PET-MAD-S 1.6+D3(BJ) (machine-learned potential) gives NbAgLi2S4 (P-42m) a bulk modulus B_0 of 17 GPa.
SevenNet-l3i5 (machine-learned potential) predicts that GaAl3Pb2O8 (P1) has a bulk modulus B_0 of 62 GPa.
DFT (PBE) gives In2PSb (P-4m2) a bulk modulus B_0 of 46 GPa.
DFT-LDA predicts that silver indium telluride chalcopyrite has a bulk modulus B_0 of 50 GPa. As measured, AgInTe2 (I-42d) has a bulk modulus of 34.01 GPa (powder).
PET-MAD-S 1.6+D3(BJ) (machine-learned potential) gives Ga3Te2S (C2/m) a bulk modulus B_0 of 23 GPa.
SevenNet-0 (machine-learned potential) predicts that IrRhO4 (Cmmm) has a bulk modulus B_0 of 248 GPa.
PET-OMat-S (machine-learned potential) predicts that Bi2In2CaSr7 (Fmm2) has a bulk modulus B_0 of 22 GPa.
MACE-MPA-0 (machine-learned potential) predicts that Ga3PAsSb (P3m1) has a bulk modulus B_0 of 58 GPa.
SevenNet-0 (machine-learned potential) predicts that AlInS3 (R-3) has a bulk modulus B_0 of 72 GPa.
PET-OMat-S (machine-learned potential) predicts that SnGeSSe (R3m) has a bulk modulus B_0 of 34 GPa.
PET-OMat-S (machine-learned potential) predicts that ZnAuHf4 (C2/m) has a bulk modulus B_0 of 117 GPa.
DFT (PBEsol) predicts that TaScB4 (Pmmm) has a bulk modulus B_0 of 263 GPa.